With GGA-PBEsol, we obtain for zircon-type LuPO4 (space group #141) a bulk modulus of 157 GPa. When LuPO4 (I41/amd) is measured, the bulk modulus is 169.3 GPa (Hill average of elastic constants measured by Brillouin scattering).
With r²SCAN, we obtain for MgGe2 (space group #166) a bulk modulus of 59 GPa.
Calculations on La3CuN3 (space group #123) with GGA-PBEsol yield a bulk modulus of 124 GPa.
With PET-OMat-S (machine-learned potential), we obtain for TbY2Si6 (space group #166) (remark: not the ground state) a bulk modulus of 80 GPa.
With SevenNet-0 (machine-learned potential), we obtain for MgSc2CSn (space group #123) a bulk modulus of 96 GPa.
With GGA-PBEsol, we obtain for V2Al (space group #63) a bulk modulus of 166 GPa.
Calculations on SrPtSeO6 (space group P312) with BEEF-vdW yield a bulk modulus of 101 GPa.
With PET-OMat-S (machine-learned potential), we obtain for LaSc2Ga2 (space group #139) a bulk modulus of 61 GPa.
Calculations on RbLiTa2O6 (space group #25) with GGA-PBEsol yield a bulk modulus of 165 GPa.
Calculations on ScAl3B8 (space group #191) with GGA-PBEsol yield a bulk modulus of 197 GPa.
With GGA-PBEsol, we obtain for CsLaSe2O8 (space group #164) a bulk modulus of 18 GPa.
Calculations on ZnAu2Al (space group #194) with GGA-PBEsol yield a bulk modulus of 129 GPa.
Calculations on Pt7Ni (space group Fm-3m) with PET-OMat-S (machine-learned potential) yield a bulk modulus of 222 GPa.
With PET-OMAD-S (machine-learned potential), we obtain for ZrTaVSi6 (space group #3) a bulk modulus of 156 GPa.
Calculations on YLuNb2O8 (space group C2) with GGA-PBEsol yield a bulk modulus of 159 GPa.
Calculations on Nb3Cu (space group #223) with GGA-PBEsol yield a bulk modulus of 184 GPa.
Calculations on Pb2AlTaO6 (space group #225) with SevenNet-0 (machine-learned potential) yield a bulk modulus of 175 GPa.
Calculations on In3YSb2Te6 (space group #8) with PET-OMAD-S (machine-learned potential) yield a bulk modulus of 28 GPa.
Calculations on WNi3 (space group I4/mmm) with SevenNet-l3i5 (machine-learned potential) yield a bulk modulus of 255 GPa.
With r²SCAN, we obtain for Ag3Cu (space group #123) a bulk modulus of 113 GPa.
Calculations on Ni4Ag4Ge (space group #139) with GGA-PBEsol yield a bulk modulus of 151 GPa.
With PET-OMAD-S (machine-learned potential), we obtain for PtZnIn2 (space group #194) (remark: doubtful: the cell is unstable against strain in DFT) a bulk modulus of 99 GPa.
Calculations on NaLi2Ta3O6 (space group #8) with PET-OMAD-S (machine-learned potential) yield a bulk modulus of 152 GPa.
With r²SCAN, we obtain for Cu2SiTe3 (space group Cmc21) a bulk modulus of 58 GPa.
With GGA-PBEsol, we obtain for Ca4Co4BCSi2 (space group #12) a bulk modulus of 94 GPa.
Calculations on Cs2AgPbF6 (space group #225) with HSE yield a bulk modulus of 41 GPa.
With GGA-PBEsol, we obtain for Cd2Al3InO8 (space group #166) a bulk modulus of 168 GPa.
With r²SCAN, we obtain for AgBiSCl2 (space group Cmcm) a bulk modulus of 43 GPa.
With PET-MAD-S 1.6 (machine-learned potential), we obtain for Cs3NaAu4 (space group Pm-3m) a bulk modulus of 13 GPa.
With PET-OMat-S (machine-learned potential), we obtain for PbPtS2Se2 (space group #44) a bulk modulus of 29 GPa.
Calculations on BaP2O6 (space group P-31m) with PET-MAD-S 1.6 (machine-learned potential) yield a bulk modulus of 147 GPa.
With rVV10, we obtain for Sc2SnSi3O11 (space group #1) a bulk modulus of 47 GPa.